DFT results

ZnWO₃F₂ (Cmcm, no. 63) | r2SCAN | V/N: 12.6 Å³ per atom
NbCoSi (P4/nmm) | r2SCAN | V/N: 13.4 Å³ per atom
ordered Zr₀.₅Ti₀.₅In (P4/mmm, no. 123) | r2SCAN | V/N: 20.7 Å³ per atom
Rb4NaMn3Br12 (Im-3m) | r²SCAN+U+rVV10 | V/N: 30.5 Å³ per atom
Tl₂Y₂TiS₆ (C2/m, no. 12) | r²SCAN+rVV10 | V/N: 25.6 Å³ per atom
MgPt₃Zn₂ (P4/mmm, no. 123) | r2SCAN | V/N: 14.6 Å³ per atom
YScPdCu (Amm2, no. 38) | r2SCAN | V/N: 20.1 Å³ per atom
SrPdCuAs₂ (P4/nmm, no. 129) | r2SCAN | V/N: 19.5 Å³ per atom
Li3Sc2HfS6 (C2/m) | r2SCAN | V/N: 17.7 Å³ per atom
C22H14O3 (P-1) | r²SCAN+rVV10 | V/N: 9.8 Å³ per atom
Tl₂SrNpF₈ (Pmmm, no. 47) | r2SCAN | V/N: 17.9 Å³ per atom
SrAg₃F₆ (Cmmm, no. 65) | r2SCAN | V/N: 16.9 Å³ per atom
NiRh₂Te₂ (Ibam, no. 72) | r2SCAN | V/N: 17.4 Å³ per atom
Ti₂Ni₉Pt (P4/mmm, no. 123) | r2SCAN | V/N: 11.5 Å³ per atom
RbSrCrO₄ (P2₁/m, no. 11) | r²SCAN+U | V/N: 18.2 Å³ per atom
Eu₃Co₂In₁₅ (P4/mbm, no. 127) | r2SCAN | V/N: 23.8 Å³ per atom [lab value: volume = 24.03 Å³/atom (293 K, diffraction)]